Calculated properties

Compound & Space group & Case & Functional & Remark & Result & lab value \\
\hline
tetragonal cesium mercury tin telluride Cs2HgSnTe4(100) surface & I-42m, #121 & 9.0 Å thick film & LDA & doubtful: it includes the strain energy of another functional's geometry & surface energy 0.26 J/m² & - \\
BaSr$_2$Ca$_3$ & P4/mmm & magnesium atom occupying a strontium lattice site, 1/8 substitution & PBEsol & - & substitution energy 0.08 eV & - \\
Ag5Se2S & Imm2 & (100) surface, 10.9 Å film & r²SCAN & doubtful: the cells may differ in a second way, such as a distortion that only some of them made, so their differences needn't come from the stated change & work function 5.45 eV & - \\
AgInGeO4 & I-4 & (100) surface, 10.8 Å film & SOGGA & doubtful: it includes the strain energy of another functional's geometry & surface energy 0.70 J/m² & - \\
SrMgPd & - & (100) surface slab, approximately 8 Å thick, with Si on the outermost Pd sites & r²SCAN & - & computed band gap 0.00 eV & - \\
ordered Cs$_{0.75}$Rb$_{0.25}$Br & Cmmm & tellurium atom occupying a bromine lattice site (next to 5 Cs and 1 Rb), 1/16 substitution & HSE06 & - & computed widest gap near the Fermi level 2.558 eV; computed gap between filled and empty levels 1.301 eV; net spin moment of the cell 1 μB & - \\
Ca2Ga3Al & Cm & (010) surface, 4.5 Å film & HSEsol & doubtful & density of states within about 0.2 eV of the Fermi level 0.686 states/eV per atom & - \\
Pt$_2$AgS$_3$ & P$\bar{3}$m1 & neutral sulfur antisite on the platinum site (6-fold site), 36 atoms/cell & r²SCAN & - & computed gap between filled and empty levels 0.055 eV & - \\
Hf$_2$MnRh(110) surface & P4/mmm & 11.2-Å-thick slab & PBEsol & - & mean distance to the nearest neighbour 2.688 Å; distance between the film's outermost nuclei 9.059 Å; shortest distance between two atoms 2.621 Å & - \\
U2N2Te & I4/mmm & (101) surface, 3.7 Å film & r²SCAN & - & work function 2.80 eV & - \\
YHf4Ru5 & P4/mmm & (110) surface, 6.9 Å film & PET-OMAD-S (machine-learned potential) & - & surface energy 2.20 J/m² & - \\
Ga$_6$PAs$_2$Sb$_3$ & P1 & silicon atom occupying an antimony lattice site (site 3 of 3), 1/6 substitution & HSE06 & doubtful: it includes the strain energy of another functional's geometry & substitution energy 0.88 eV & - \\
Ti$_2$Si(100) surface & I4/mcm & 9.1-Å-thick slab & r²SCAN & - & density of states within about 0.2 eV of the Fermi level 0.795 states/eV per atom & - \\
Co3Ni3Si4 & Pmm2 & - & r²SCAN & - & density of states within about 0.4 eV of the Fermi level 0.547 states/eV per atom; spin polarisation near the Fermi level -19.94 %; largest spin moment on one atom 1.300 μB & - \\
CdGa$_2$O$_4$ (cadmium gallate) & Ama2 & nitrogen atom occupying an oxygen lattice site (site 1 of 3), 1/24 substitution & HSE06 & - & computed widest gap near the Fermi level 2.244 eV; computed gap between filled and empty levels 2.244 eV; net spin moment of the cell 1 μB; largest spin moment on one atom 0.636 μB & undoped CdGa2O4 (Fd-3m): band gap 3.5 eV (powder, diffuse reflectance) \\
Hf$_5$TiTe$_6$ & P$\bar{6}$2m & - & r²SCAN & - & density 10.20 g/cm³; mean distance to the nearest neighbour 2.864 Å; lattice constant a 6.487 Å; lattice constant c 7.622 Å; mean distance from Ti to its 6 nearest neighbours 2.847 Å; mean distance from Hf to its 6 nearest neighbours 2.889 Å & - \\
Sb$_2$AsS$_2$ & C2/m & zinc atom occupying an antimony lattice site (3-fold site), 1/12 substitution & r²SCAN+rVV10 & - & lattice constant a 10.85 Å; lattice constant b 3.959 Å; lattice constant c 12.46 Å; mean distance from the doped site to its 3 nearest neighbours 2.376 Å; change in volume per atom -0.259 % & - \\
Fe$_4$Ni$_5$ & I4/mmm & - & MACE-MPA-0 (machine-learned potential) & - & lowest optical phonon at the zone centre (negative if imaginary) 148.4 cm⁻¹ & - \\
Mo5Ag2 & I4/mmm & neutral Ag vacancy, 35-atom cell, Ag-rich & r²SCAN & - & formation energy 0.52 eV & - \\
RuPd$_5$Pt$_3$ & Imm2 & - & PBEsol & - & spin polarisation near the Fermi level 0.22 % & - \\
Mg2Ag3In & P-3m1 & - & PET-OMAD-S (machine-learned potential) & - & shear modulus (Hill average) 22.46 GPa; Young's modulus (Hill average) 61.10 GPa; elastic constant C11 126.0 GPa; elastic constant C12 53.19 GPa; elastic constant C13 39.93 GPa; elastic constant C33 137.8 GPa & - \\
ordered PbS$_{0.125}$Te$_{0.875}$ & P$\bar{1}$ & tin atom occupying a lead lattice site (site 2 of 4), 1/16 substitution & HSE06 & - & substitution energy 0.37 eV & - \\
VSi$_2$ (vanadium disilicide) & I4/mmm & lead atom occupying a silicon lattice site, 1/18 substitution & LDA & - & density of states within about 0.4 eV of the Fermi level 0.457 states/eV per atom & - \\
Nb$_2$RhCo(110) surface & P4/mmm & 4.0-Å-thick slab & PBEsol & - & work function 4.20 eV & - \\